Calculated properties

Hf5NbN6 (C2/m, monoclinic) (uniaxially strained by +1% along [100]) was studied in DFT (PBEsol), where its unit-cell parameter a equals 10.10 Å, its b lattice parameter equals 4.469 Å, its cell parameter along the c axis equals 6.308 Å, its volumetric mass density equals 13.16 g/cc, its average nearest-neighbour interatomic distance equals 2.219 Å and its shortest N–neighbor distance in the first coordination shell equals 2.193 Å.

Within DFT-LDA, anatase-type ZrO2 (remark: without LO-TO splitting) is found to have a highest Γ-point phonon frequency of 637 cm⁻¹. Experiment gives ZrO2 (monoclinic, P21/c) a highest zone-centre phonon of 753 cm⁻¹ (powder, Raman spectroscopy).

simple cubic Sn was studied in DFT (PBE), where its N(E) within ~0.2 eV of EF equals 0.598 states/eV per atom, its ⟨vF⟩ equals 13.26 10⁵ m/s, its G_VRH equals 12.67 GPa, its Young's modulus (Voigt–Reuss–Hill average) equals 34.85 GPa, its c11 equals 104.8 GPa and its c12 equals 17.11 GPa. Measurements on Sn (I41/amd) find a shear modulus of 20 GPa. Measurements on Sn (tetragonal, I41/amd) find a Young's modulus of 49.9 GPa.

Within DFT (PBEsol), Sc2InN3 (P-3m1) (-1% biaxial strain in the (10-10) plane) is found to have a low-frequency dielectric constant of 43.

Within PBE+D3(BJ), SnCuO2 (P4mm, tetragonal) is found to have a volumetric mass density of 5.718 g/cc, an average nearest-neighbour interatomic distance of 2.025 Å, a unit-cell parameter a of 3.830 Å, a cell parameter along the c axis of 4.241 Å and an average nearest-neighbor distance at the 4-coordinate Cu site of 1.947 Å.

MoGeSi (I4mm, tetragonal) (biaxial ε∥ = +1%, (001) plane) was studied in DFT (PBEsol), where its (001) out-of-plane strain equals -0.411 %.

Within HSE06 hybrid DFT, CaMnO2 (I41/amd, tetragonal) is found to have a calculated bandgap energy of 3.8 eV.

Within DFT (PBE), PbGe7 (P3m1) is found to have a unit-cell parameter a of 4.168 Å, a cell parameter along the c axis of 13.86 Å, a volumetric mass density of 5.701 g/cc, an average nearest-neighbour interatomic distance of 2.535 Å, a shortest Pb–neighbor distance in the first coordination shell of 2.673 Å and a distance from Pb to its farthest first-shell neighbor of 2.754 Å.